Task: estimate the r2SCAN meta-GGA result for Cs5Nb12O32 [Cm, No. 8].
Answer: formation energy -2.82 eV/atom

Q: What does r2SCAN meta-GGA give for the (1-10) facet of GaMg11S4Se8 [P1, No. 1]?
A: The surface energy is 0.52 J/m2.

Q: What does HSE06 hybrid DFT give for Cu3Te4V [P-42m, No. 111]?
A: The calculated least direct gap is 0.51 eV and the calculated band gap with spin-orbit coupling is 0.43 eV.

Q: What does r2SCAN meta-GGA give for the (105) surface of V2Tc2Si [I4/mmm]?
A: The surface energy is 2.78 J/m2.

Q: What does r2SCAN meta-GGA give for BNi4Si3 [Pm, No. 6]?
A: The density is 6.23 g/cm³, the energy above competing phases is 114 meV/atom and the states at Fermi level is 0.24 per eV per atom.

Task: estimate the r2SCAN meta-GGA result for BaCuSi2ThZn [P21/m, No. 11].
Answer: mean energy of a set of vacancies 1.91 eV

Measurements on MgNb2O6 (Pbcn) find an optical gap of 4.2 eV (single crystal, 15 K, optical absorption edge).
Task: estimate the HSE06 hybrid DFT result for MgNb2O6 [P-31m, No. 162].
Answer: calculated band gap 4.77 eV

Task: estimate the r2SCAN meta-GGA result for C5Ta6 [Cmmm, No. 65].
Answer: volume 11.9 Å³/atom

Task: estimate the r2SCAN meta-GGA result for the (110) surface of Th6Pd16In7 [Fm-3m].
Answer: surface energy 1.14 J/m2

In experiments on Y5Mg24 (I-43m), the formation enthalpy is -217 kJ/mol (by calorimetry).
Q: What does r2SCAN meta-GGA give for Y5Mg24 [I-43m]?
A: The formation energy is -0.06 eV/atom.

Q: What does r2SCAN meta-GGA give for GeHfK2O5 [Cmcm, No. 63]?
A: The electronic permittivity by r2SCAN is 3.30.

Q: What does band alignment in G0W0 (on r²SCAN's bands) give for the (110) facet of FK3Te [Pm-3m, No. 221] (remark: about 0.7 eV more on a face of like energy)?
A: The ionisation energy by G0W0 at the most stable face is 3.93 eV and the electron affinity by G0W0 is -0.78 eV.

Q: What does r²SCAN+rVV10 give for Ba5Hg3O [P4/mmm]?
A: The formation energy is -1.02 eV/atom.

Q: What does r²SCAN+rVV10 give for Ge2MgTe5Zn [P3m1, No. 156]?
A: The density is 5.77 g/cm³, the energy above competing phases is 157 meV/atom, the cohesive energy is 2.89 eV/atom and the states at Fermi level is 0.60 per eV per atom.

Q: What does HSE06 hybrid DFT give for Na4MgAl2GeO8 [Pc]?
A: The calculated least direct gap is 5.18 eV and the calculated band gap with spin-orbit coupling is 5.10 eV.

Q: What does r2SCAN meta-GGA give for CaH2O4Sr [C2/m, No. 12]?
A: The formation energy is -2.01 eV/atom.

Q: What does r²SCAN+rVV10 give for Sr5Nb2O10 [Pc]?
A: The volume is 14.6 Å³/atom.

Task: estimate the r²SCAN+rVV10 result for Cu3HgTi24Se48I [Pm].
Answer: magnetic moment 0.00 μB/atom

Task: estimate the r2SCAN meta-GGA result for Ac4Be3O9 [P21, No. 4].
Answer: shear modulus 55 GPa and Young's modulus 139 GPa

Task: estimate the DFT (PBEsol) result for Hf3Mg2 [P-3m1, No. 164].
Answer: formation energy 0.05 eV/atom

Q: What does derived from a search for surface states (r²SCAN) give for Al3GaO6 [P-1, No. 2]?
A: The share of the crystal's semilocal gap that the face keeps is 95 %.

Task: estimate the r2SCAN meta-GGA result for CrSnW [I4/mmm, No. 139].
Answer: density 11.28 g/cm³, cohesive energy 4.73 eV/atom and states at Fermi level 0.085 per eV per atom

Q: What does r2SCAN meta-GGA give for Ta3Be2Si [Fd-3m]?
A: The density is 11.93 g/cm³, the energy above competing phases is 238 meV/atom, the cohesive energy is 6.28 eV/atom and the states at Fermi level is 0.57 per eV per atom.

Task: estimate the r2SCAN meta-GGA result for Ga6Ge6OTi24 [P-62m, No. 189] (spin polarisation off).
Answer: calculated band gap 0.00 eV